At the DFT-HSE06 level, rhombohedral LaNa2CsCl6 (space group R3) (on the lattice of CsNa2YCl6) shows a computed electronic band gap of 6.6 eV. At the HSEsol+SOC level, cubic Pb5Sn3Rh4 (space group P-43m) (-1.2% uniaxial strain along [110]) shows a computed electronic band gap of 0.0 eV. At the DFT-r2SCAN level, trigonal RuMo3N4 (space group P-3m1) shows a computed electronic band gap of 0.0 eV. At the DD-RSH-CAM level, Pb2CdI6 (space group P-31m) (-2.25% biaxial strain in the (0001) plane) shows a computed electronic band gap of 3.6 eV. At the HSE12 level, FeSi-type CrGe shows a computed electronic band gap of 0.0 eV. According to DFT-r2SCAN, trigonal ordered In0.5Al0.5P (space group P3m1) (-1.5% uniaxial strain along [0001]) has a computed electronic band gap of 1.9 eV. In the lab, In0.5Al0.5P (zincblende random alloy, F-43m) shows a smallest direct gap of 2.6 eV (film, low-temperature optical absorption). At the rMGGAC level, monoclinic ordered GaAlTe2.5Se0.5 (space group Cm) shows a computed electronic band gap of 1.4 eV. At the HISS level, tetragonal AgBGeO4 (space group I-4) shows a computed electronic band gap of 4.5 eV. At the TASK level, monoclinic PtCl3I (space group C2/m) (+1.2% biaxial strain in the (001) plane) shows a computed electronic band gap of 0.8 eV. According to optB88-vdW, rhombohedral ordered In0.6Al0.4As0.2Sb0.8 (space group R3m) (+2% biaxial strain in the (10-10) plane) has a computed electronic band gap of 0.0 eV. At the DFT-HSE06 level, Y2GeC (space group R-3m) shows a computed electronic band gap of 0.0 eV. According to DFT-HSE06, tetragonal Hf2Sc2O5Se2 (space group I4/mmm) has a computed electronic band gap of 2.3 eV. At the DFT-PBEsol level, tetragonal AlGaSrS4 (space group P4/nbm) shows a computed electronic band gap of 2.5 eV. At the DFT-HSE06 level, rhombohedral SnSr4Se5 (space group R-3m) shows a computed electronic band gap of 2.1 eV. At the vdW-DF3-opt1 level, KHI2 (space group I4/mcm) shows a computed electronic band gap of 3.7 eV. According to sX-LDA, trigonal TaZrSe3Te (space group P3m1) (at 4 GPa) has a computed electronic band gap of 0.0 eV.